Calculated properties

Formula  Symmetry  System  Method  Remark  Result  expt.
Al1 Cu2 Fe1 O4  P-3m1  -  PET-OMat-S (machine-learned potential)  without LO-TO splitting  ω_max(Γ) 766 cm^-1  -
Ge1 Mn2 Se4  I-42m  -0.8% uniaxial strain along [001]  DFT (PBEsol)  -  stress along the uniaxial loading direction (positive for tension) -0.164 GPa  -
C₇H₆ClNO₂  P-1  at 4.5 GPa  HSE06+D3  -  V/N 9 Å3/atom  C7H6ClNO2 (P-1) at ambient pressure: volume 10.99 Å³/atom (293 K, diffraction)
Bi1 O3 V1  R3c  -  LAK  -  N(E) within ~0.2 eV of EF 0.547 states/eV per atom; spin polarisation near the Fermi level 100 %; maximum atom-resolved spin moment 1.866 μB  -
Y4CNS2  P2/m  +0.8% biaxial strain in the (001) plane  HSE03  -  calculated energy gap 0.0 eV  -
Mn5 Te4  I4/m  spins alternating (001) planes  DFT (PBEsol)  -  net spin moment 0.0 Bohr magnetons per atom  -
C₄H₆N₂S₄  P-1  at 1 GPa  r2SCAN+D3(BJ)-ATM  -  CBM effective mass 2.51 m₀  -
Ag2 Rb1 Se2 Tl1  Pmma  -  B3PW91  doubtful: it includes the strain energy of another functional's geometry  energy measured from that of the P-3m1 ordering with an unlike-pair fraction of 25% 17.24 meV per atom  -
As3 Ir4 Mn1 Nd2  P-4m2  -  hybrid DFT (HSE06)  -  V/N 18 Å3/atom  -
Al1 Co1 Ge1  Pnma  -  DFT (r2SCAN)  -  heat of formation -0.3 eV atom⁻¹  -
Al1 Cu3  P6₃/mmc  -2.25% biaxial strain in the (10-10) plane  PET-MAD-S 1.6 (machine-learned potential)  -  E_strain 9.828 meV per atom; mean biaxial stress (tension positive) -5.942 GPa  -
Ag4 Ge1 S8 Ti1 Zn2  C2  -  mBJ  -  calculated energy gap 1.8 eV  -
TiBi2RuO6  R3  -  DFT (PBEsol)  without LO-TO splitting  ω_max(Γ) 651 cm^-1  -
Al1 La3 O6  R-3  at 9 GPa  DFT (r2SCAN)  doubtful  CBM effective mass 2.56 m₀  -
Mo5 Ta2  C2/m  -  hybrid DFT (HSE06)  -  V/N 16 Å3/atom  -
ordered In₀.₅Al₀.₅As  P3m1  -2% biaxial strain in the (11-20) plane  hybrid DFT (HSE06)  -  min. optical phonon freq. at Γ (imag. as negative) 53.86 cm^-1  -
C6 Mn2 N6 Ru1  P-31m  -  DFT (r2SCAN)  -  net spin moment 0.0 Bohr magnetons per atom  -
SrZrSe₃ (strontium zirconium selenide)  Pnma  +1% uniaxial strain along [001], other dimensions held  HSE12s  -  calculated energy gap 0.9 eV  -
monoclinic calcium pyroniobate  -  -  r2SCAN+D3(BJ)-ATM  without LO-TO splitting  ω_max(Γ) 878 cm^-1  -
Ga1 S8 V4  F-43m  +1.5% biaxial strain in the (001) plane  LAK  -  N(E) within ~0.4 eV of EF 0.662 states/eV per atom  -
Hg1 Pb2 S5 Sn2  Cm  +0.5% biaxial strain in the (001) plane  PET-OMat-S (machine-learned potential)  -  E_strain 0.191 meV per atom; mean biaxial stress (tension positive) 0.224 GPa  -
AgInSe2  Pmn21  -  hybrid DFT (HSE06)  -  N(E) within ~0.4 eV of EF 0.036 states/eV per atom  -
Ge1 Ir2 P1 Y1  I4mm  -  vdW-DF2  doubtful: it includes the strain energy of another functional's geometry  heat of formation -0.5 eV atom⁻¹  -
Cu1 Ir7  Fm-3m  -3% biaxial strain in the (001) plane, other dimensions held  DFT (r2SCAN)  doubtful: the average over energy may be far from the value at the Fermi level itself, and can even change the other way  N(E) within ~0.2 eV of EF 1.148 states/eV per atom  -